Simulation summary

We ran PBE on CaCrO4 (space group I41/amd) (-1.5% biaxial strain in the (001) plane) and found that its static relative permittivity is 9.0.
We ran GW (G0W0@PBE) on ordered In0.25Ga0.75N (space group P3m1) and found that its calculated minimum direct energy gap is 1.245 eV. Measurements on In0.25Ga0.75N (alloy, wurtzite, P63mc) find a band gap of 2.71 eV (film, spectroscopic ellipsometry).
When GeTiCSn (space group P3m1) is calculated with PBEsol, the average volume per atom is 18.2 Å^3/atom.
We ran r²SCAN on corundum-type Ga2O3 (+1% uniaxial strain along [0001]) and found that its average volume per atom is 9.8 Å^3/atom. Measurements on unstrained Ga2O3 (C2/m) find a volume of 10.44 Å³/atom (273 K, diffraction).
We ran HSE06 on Sc2AlIn3N6 (space group C2/m) and found that its calculated minimum direct energy gap is 3.479 eV.
We ran PBEsol on Ta2O5 (space group I4/mmm) (at 5 GPa) and found that its calculated bandgap energy is 1.76 eV. Measurements on Ta2O5 (phase not stated) find a band gap of 4.0 eV (n-type).
We ran PBE on Ga2AlP3 (space group P3m1) and found that its calculated minimum direct energy gap is 1.756 eV.
When Ga6N5P (space group Cm) is calculated with GFN1-xTB (tight binding) (remark: without LO-TO splitting), the highest optical phonon frequency at Γ is 486 1/cm.
When a two-dimensional (2D) nanosheet of BiSb3Se3Te3 (+1% uniaxial strain in its plane, at right angles to a shortest lattice vector) is calculated with HSE06@PBE, the calculated bandgap energy is 1.21 eV.
We ran r²SCAN on Zn2GeGa5 (space group P3m1) and found that its formation enthalpy is 0.11 eV/atom.
When ordered AlP0.25As0.75 (space group Pmm2) (+3% biaxial strain in the (001) plane) is calculated with GFN1-xTB (tight binding), the strain-induced change in total energy is 9.246 meV/atom and the direction-averaged in-plane stress σip (positive for tension) is 2.182 GPa.
When SrPbTiSnSe6 (space group F-43m) is calculated with MACE-MPA-0 (machine-learned potential), the formation enthalpy is -0.63 eV/atom.
We ran PBE on Co2CuAl (space group Pmmm) (on the lattice of Ta2CuAl) (remark: doubtful) and found that its Fermi-surface average of vF is 2.535 10⁵ m/s.
When Pb5C3Ge2 (space group P3m1) is calculated with rev-vdW-DF2, the average volume per atom is 24.6 Å^3/atom.
We ran PET-OMat-S (machine-learned potential) on ordered GaP0.5As0.25Sb0.25 (space group Amm2) and found that its bulk modulus is 59 GPa.
We ran optB88-vdW on SrH4O3 (space group Pmc2_1) (+1.6% biaxial strain in the (100) plane) (remark: doubtful) and found that its directional harmonic mean hole mass ⟨1/mh*⟩⁻¹ is 3.175 m_0.